First-principles data

| compound | symmetry | case | functional | remark | result | measured |
|---|---|---|---|---|---|---|
| SiGe$_2$N$_4$ | P2$_1$/m, #11 | (010) surface plane, 6.0 Å slab | HSE06@PBE | - | ionisation energy 7.00 eV | - |
| KNb$_4$O$_5$F | P4/mmm, #123 | substitutional B impurity at the O site (4-fold site), dopant: B, 10% | vdW-DF | - | electronic density of states near the Fermi level (within about 0.4 eV) 0.380 states/eV per atom | - |
| CuTiSn | P6$_3$mc, #186 | (10$\bar{1}$0) surface plane, 7.7 Å slab | PET-OMat-S (machine-learned potential) | - | specific surface energy 1.36 J m-2 | - |
| SnSi4C5 | Cm | - | GGA-PBEsol | - | volume per atom 11.4 A^3/atom | - |
| TiSiC$_2$ | P3m1, #156 | substitutional Al impurity at the Si site (site 1 of 2), 1-in-8 replacement | HSE | - | calculated max. energy gap near E$_F$ 1.203 eV; calculated occupied-unoccupied gap 0.000 eV; total spin moment m$_s$ of the cell 1 μB; maximum site-projected spin moment 0.144 μB | - |
| TaWCN | Pmm2, #25 | neutral N vacancy, 32-atom simulation cell, with respect to the elemental phases | SevenNet-l3i5 (machine-learned potential) | - | formation enthalpy 2.09 eV | - |
| SiC | P3m1 | N substituting for C (site 4 of 5), 5% N | r²SCAN | - | calculated max. energy gap near E$_F$ 1.676 eV; calculated occupied-unoccupied gap 0.000 eV | undoped SiC (α, P63mc): band gap = 3.0 eV (300 K) |
| YAlSi | Cmcm, #63 | - | PET-MAD-S 1.6 (machine-learned potential) | - | volume per atom 19.6 A^3/atom | volume = 19.57 Å³/atom (diffraction) |
| brookite TiO2 | Pbca | (010) surface, 9.2 Å film | GGA-PBEsol | - | ionisation energy 7.92 eV | TiO2 (anatase, I41/amd): ionisation energy = 7.3 eV (valence band maximum relative to vacuum) |
| Hf$_3$ZrSe$_6$Te$_2$ | Pm, #6 | - | PBE+D3(BJ) | - | a-axis length 6.503 angstrom; b 3.757 angstrom; c 12.55 angstrom | - |
| silver sesquioxide (Ag$_2$O$_3$) | Fdd2, #43 | neutral O vacancy (3-fold site), 30-atom supercell, Ag-rich conditions | GGA-PBE | - | formation enthalpy 1.09 eV | - |
| Pb$_2$CdS$_2$Se | P3m1, #156 | - | GGA-PBEsol | - | calculated max. energy gap near E$_F$ 0.527 eV; calculated occupied-unoccupied gap 0.527 eV | - |
| trilithium antimonide (Li$_3$Sb) | Fm$\bar{3}$m, #225 | neutral H at an interstitial site, 32-atom supercell, Sb-rich conditions | r²SCAN | doubtful: it includes the strain energy of another functional's geometry | formation enthalpy 1.35 eV | - |
| Y2GaAlN4 | P2/m | Pb substituting for Ga, 1 in 4 | GGA-PBEsol | - | a-axis length 5.477 angstrom; b 3.266 angstrom; c 5.630 angstrom; ⟨d$_{NN}$⟩ (dopant site, 6-fold coordination) 2.320 angstrom; per-atom volume change ΔV/V$_0$ 2.691 % | - |
| α-elemental bismuth | - | (11$\bar{2}$0) surface plane, 11.5 Å slab | GGA-PBE | - | mean NN distance 3.007 angstrom; film thickness measured between the outermost atomic centers 8.799 angstrom; shortest interatomic distance d$_{min}$ 2.933 angstrom | - |
| In$_2$GeSiO$_7$ | Cm, #8 | substitutional N impurity at the O site (site 1 of 5), 1-in-21 replacement | r²SCAN | doubtful | maximum site-projected spin moment 0.618 μB | - |
| Cd3Pr | Fm-3m | - | GGA-PBEsol | not the ground state | electronic density of states near the Fermi level (within about 0.4 eV) 1.901 states/eV per atom; spin polarization ratio near the Fermi energy 79.79 %; maximum site-projected spin moment 2.213 μB | - |
| WC-type molybdenum mononitride | P$\bar{6}$m2, #187 | (11$\bar{2}$0) surface plane, 4.3 Å slab | GGA-PBEsol | - | electronic density of states near the Fermi level (within about 0.2 eV) 0.761 states/eV per atom | - |
| Ga2AsSb | R3m | neutral Sb vacancy (site 1 of 2), 32-atom cell, from the pure elements | PET-OMat-S (machine-learned potential) | - | formation enthalpy 2.26 eV | - |
| Sb2OTe2 | C2/m | sheet, 1 layer | PBEsol+D3(BJ) | - | ionisation energy 4.47 eV | - |
| NiPt | R$\bar{3}$m, #166 | (11$\bar{2}$0) surface plane, 8.0 Å slab | GGA-PBEsol | - | specific surface energy 2.42 J m-2 | - |
| WAlN$_2$ | P3m1, #156 | (11$\bar{2}$0) surface plane, 7.4 Å slab | r²SCAN | - | electron work function 3.58 eV | - |
| MoPt2-type VPt$_2$ | - | (001) surface plane, 12.6 Å slab | GGA-PBE | - | specific surface energy 2.19 J m-2 | - |
| ordered Al0.25In0.25Ga0.5Sb0.5As0.5 | Pm | - | GGA-PBEsol | - | Sb–neighbour distance averaged over the 4 closest atoms 2.679 angstrom; As–neighbour distance averaged over the 4 closest atoms 2.526 angstrom | - |